Computed values

tetragonal Fe$_2$Sr$_3$O$_5$Cl$_2$ [I4/mmm]
functional: r2SCAN+rVV10
atomic volume: 15 Å3/atom
measured: volume 15.40 Å³/atom (diffraction)

hexagonal OsRb$_2$O$_4$ [P$\bar{6}$2m], spins: c
functional: HSE06 with spin-orbit coupling
HSE06+SOC band gap: 1.78 eV

triclinic CsC$_2$N$_3$ [P1]
functional: PBEsol
mass per unit volume: 3.45 g/cm³

monoclinic Tl$_2$Si$_2$Te$_5$ [C2/c]
functional: a learned potential, on a structure that the potential relaxed and DFT didn't
MLIP-relaxed volume (no DFT relaxation): 33.00 Å3/atom
MLFF formation energy E$_{form}$ of the MLFF-optimised structure without DFT re-optimisation: -0.142 eV/atom
ΔE$_{MLIP}$ vs. competing phases (MLIP-relaxed, not DFT-relaxed): 39 meV atom⁻¹

trigonal Ni$_2$Rb$_4$O$_7$ [P$\bar{3}$m1]
functional: r2SCAN
atomic volume: 18 Å3/atom

Cu2S [P4212]
functional: r2SCAN
heat of formation: -0.2 eV/atom
measured: Cu2S (phase not stated): formation enthalpy -79.5 kJ/mol

rhombohedral Ta$_2$ScC$_2$ [R$\bar{3}$m]
functional: r2SCAN
heat of formation: -0.7 eV/atom

NaRh2Zn3 [P6/mmm]
functional: r2SCAN
shear modulus G: 44 GPa
tensile modulus: 114 GPa

trigonal Gd$_2$NF$_2$ [P$\bar{3}$m1]
functional: r2SCAN
magnetic moment per atom: 0.0 μB/atom

monoclinic Pd$_2$IBr$_3$ [Cc]
functional: r2SCAN with spin-orbit coupling
Rashba coupling strength α$_R$ at the bottom of the conduction band in r2SCAN: 0.16 eV Å
proportion of conduction band edge spin polarization along one axis, r2SCAN meta-GGA: 63 %
overall weight of one spin axis in the CB-edge spin texture with the r2SCAN meta-GGA: 63 %
valley splitting energy at the top of the valence band with the r2SCAN meta-GGA: 0.000 meV

orthorhombic MoTi$_2$Si$_6$ [C222], compare: mixture
functional: PBEsol
V$_0$ (PBEsol): 13.57 Å3/atom
E$_{form}$ at the PBEsol level: -0.652 eV/atom

cubic Re$_2$Lu [Fd$\bar{3}$m]
functional: r2SCAN
bulk modulus: 226 GPa

rhombohedral Mo$_2$Mn$_3$F$_{12}$ [R$\bar{3}$]
functional: r2SCAN
magnetic moment per atom: 0.5 μB/atom

LiFe3O5 [P21]
functional: PBE
largest site-resolved magnetic moment: 3.21 Bohr magnetons
net magnetization: 0.00 T
E(lowest non-FM order) − E(FM): -650 meV per magnetic atom

tetragonal CdCe [P4/mmm]
functional: r2SCAN
heat of formation: -0.3 eV/atom

tetragonal RuLaSi [P4/nmm]
functional: r2SCAN+rVV10
lowest plasma frequency ω$_p$ along any direction: 3.38 eV
maximum plasma frequency over all directions: 3.96 eV
square root of the Fermi-surface average of v_F²: 3.74 10⁵ m/s
resistivity × mean free path (ρλ): 15.4 10⁻¹⁶ Ω m²
best-axis ρλ product: 12.3 10⁻¹⁶ Ω m²
ρλ along the worst axis: 17.6 10⁻¹⁶ Ω m²

monoclinic ReOCl$_3$ [C2/m]
functional: r2SCAN+rVV10
remark: the magnetic order is undecided
magnetic moment per atom: 0.1 μB/atom

rhombohedral Al$_8$Mn$_9$Ce$_2$ [R$\bar{3}$m]
functional: r2SCAN
magnetic moment per atom: 0.5 μB/atom

Zr5Sb3 [P63/mcm], no spin
functional: r2SCAN+rVV10
mass per unit volume: 7.63 g/cm³
cohesion energy: 5.58 eV/atom
density of states at the Fermi level: 1.125 per eV per atom

Nb9O18I10 [C2/m]
functional: r2SCAN+rVV10
shear modulus G: 14 GPa
tensile modulus: 34 GPa

orthorhombic Pb$_4$AuRb$_3$ [Pmmn]
functional: r2SCAN
atomic volume: 42 Å3/atom

tetragonal FeCuRbF$_7$ [P4mm]
functional: r2SCAN
calculated bandgap energy: 0.7 eV

MoNTe [P4/nmm]
functional: r2SCAN+rVV10
magnetic moment per atom: 0.0 μB/atom

hexagonal TiMgN$_2$ [P6$_3$/mmc]
functional: a learned potential, on a structure that the potential relaxed and DFT didn't
MLIP-relaxed volume (no DFT relaxation): 9.84 Å3/atom
MLFF formation energy E$_{form}$ of the MLFF-optimised structure without DFT re-optimisation: -1.341 eV/atom
ΔE$_{MLIP}$ vs. competing phases (MLIP-relaxed, not DFT-relaxed): 91 meV atom⁻¹

tetragonal RbBr$_2$Cl [P4/mmm]
functional: HSE06
calculated E$_g$ (direct): 2.94 eV

BaFe2HgAs2 [P4mm]
functional: r2SCAN
mass per unit volume: 7.43 g/cm³
energy above the convex hull of competing phases: 49 meV atom⁻¹
cohesion energy: 3.45 eV/atom
density of states at the Fermi level: 0.16 per eV per atom

tetragonal LiCsBr$_2$ [P4/nmm]
functional: r2SCAN
bulk modulus: 16 GPa

tetragonal PdMnCs$_2$Cl$_6$ [P4/mmm]
functional: r2SCAN+U+rVV10
atomic volume: 26 Å3/atom

orthorhombic VCuCs$_2$Se$_4$ [Fddd]
functional: r2SCAN
calculated E$_g$ (direct): 1.23 eV

tetragonal CuNaTe [P4/nmm]
functional: PBE
mass per unit volume: 5.13 g/cm³
energy above the convex hull of competing phases: 29 meV atom⁻¹
cohesion energy: 2.82 eV/atom

hexagonal GaMn$_6$LuGe$_5$ [P$\bar{6}$m2]
functional: r2SCAN
magnetic moment per atom: 0.0 μB/atom

tetragonal Be$_2$Pd$_2$Y [I4/mmm]
functional: r2SCAN
atomic volume: 15 Å3/atom